DFT results

Compound	Space group	Case	measured	Functional	Remark	Result
LiVO(AsO4)	Pnma	-	-	r²SCAN+U	-	enthalpy of formation -2.08 eV per atom
pyrochlore In$_2$Ge$_2$O$_7$	-	-	-	r²SCAN+rVV10	-	total magnetic moment per atom 0.00 μB per atom
Hg1 Rb1 Sb1 Se3	P2$_1$/c, #14	(11-1)-oriented surface	-	r²SCAN+rVV10	-	surface energy per unit area 0.34 J m-2
In3 Sc1 Se6	R3, #146	(0001)-oriented surface	-	DFT (r2SCAN)	-	surface energy per unit area 0.15 J m-2
B1 Cs1 F4	Pnma, #62	-	volume = 18.12 Å³/atom (diffraction)	DFT (r2SCAN)	-	V/N 17.7 Å3/atom
Ag1 Cu1 Ga1 In1 Te4	I-4, #82	Fe$_{\mathrm{i}}$	-	the study of a defect (r²SCAN+rVV10, against HSE06's band edges)	-	defect formation energy at mid-gap under the most favorable growth conditions 2.05 eV; ΔE$_f$ of the interstitial (E$_F$ at mid-gap, μ of the pure element) 2.05 eV
TiNbN2	P63/mmc	-	-	DFT (r2SCAN)	-	B$_0$ 306 GPa
A15 Nb$_3$Pt	-	dilute Cu solute	-	DFT (r2SCAN)	-	Cu solution energy E$_{sol}$ 0.37 eV; E$_{sol}$(Cu) at the solubility limit 0.37 eV; lattice volume change per dissolved copper atom -2.5 Å³; heat of solution at saturation minus that from the element 0.00 eV
Gd7 Mo12 O48 Tl1	Cm, #8	-	-	r²SCANh	-	E$_g$ (r2SCANh) 3.84 eV
Hf2 Ir1 N2	I4/mmm, #139	(110)-oriented surface	-	DFT (r2SCAN)	-	surface energy per unit area 1.72 J m-2
Ge1 In4 Sb2 Te1	I-42m, #121	-	-	RPBE	+0.24 eV on another face	H adsorption energy (RPBE) 0.47 eV
Sc2HfN2	R-3m	(0001) surface	-	DFT (r2SCAN)	-	surface energy per unit area 1.53 J m-2
Be2 Pt1 Rh1	Fm-3m, #225	(110)-oriented surface	-	DFT (r2SCAN)	-	E$_{ads}$ of OH (r2SCAN) -1.17 eV; E$_{ads}$ of OOH (r2SCAN) 2.77 eV; E$_{ads}$(OH) − E$_{ads}$(OOH) (r2SCAN) -3.941 eV
Ti$_3$AlC$_2$ MAX phase	-	-	-	DFT (LDA)	-	total magnetic moment per atom 0.00 μB per atom
C3 Cr2 Ti2	C2/m, #12	(31-1)-oriented surface	-	DFT (r2SCAN)	-	surface energy per unit area 1.87 J m-2
Bi1 Nb1 O4	I4$_1$/a, #88	-	Bi1 Nb1 O4 (phase not stated): band gap = 2.6 eV	G0W0 with spin-orbit coupling	-	computed band gap 4.00 eV